First-principles data

Mg3Y3CuSi2 (space group P-62m), Hf substituting for Y, 1 in 9 by hybrid DFT (HSE06) -> substitutional energy 1.2 eV
monoclinic lanthanum niobate by hybrid DFT (HSE06) -> cell length a 7.399 Å, unit cell dimension b 11.57 Å, unit-cell parameter c 5.238 Å [measured: a = 7.358, b = 11.538, c = 5.213 Å (single crystal, single-crystal X-ray diffraction, on the paper's own axes)]
CoNi6Ge4 (space group P3m1) by r²SCAN+rVV10 -> density of states within about 0.4 eV of the Fermi energy 0.546 states/eV per atom
Nb3Rh (space group Pm-3n) by r²SCAN+SOC -> density of states within about 0.4 eV of the Fermi energy 0.817 states/eV per atom
SmSF (space group P4/nmm), (100) surface, 3.9 Å film by HISS (remark: doubtful: it includes the strain energy of another functional's geometry) -> surface energy σ 0.4 J m-2
(010) Cu2CdGeS3Te surface (space group Cm), 15.8 Å thin film by DFT (r2SCAN) -> electron affinity 4.5 eV
Ba4Sr4CuAg3Sb4 (space group P-43m) by DFT (r2SCAN) -> volume per atom 34 Å³/atom
(100) SrTiN2 surface (space group P4/nmm), 17.3 Å thin film by DFT (LDA) -> VBM depth below vacuum 3.8 eV
HfGeSiN4 (space group Cm) by rev-vdW-DF2 -> calculated widest DOS gap near the Fermi level EF 1.960 eV, calculated energy gap between occupied and unoccupied states 1.960 eV
MgGeP2 (space group Fdd2) by TASK -> median ħω of optical transitions 5.519 eV
TlSe-type In0.5Ga0.5Te, antimony-for-indium substitution (Sb(In)), 1 in every 8 substituted by DFT (r2SCAN) (remark: doubtful: the cell's symmetry or starting geometry may have kept it from a lower structure) -> average of the 10 shortest interatomic distances from the doping site 3.488 Å
YInS2 (space group R3m) by PET-OMat-S (machine-learned potential) -> Voigt–Reuss–Hill shear modulus 18.31 GPa, VRH Young's modulus 47.46 GPa, VRH Poisson's ratio 0.296, polycrystalline longitudinal sound velocity 3.854 km s⁻¹, S-wave velocity of the polycrystalline material 2.073 km s⁻¹, Debye temperature derived from elastic moduli 232.3 K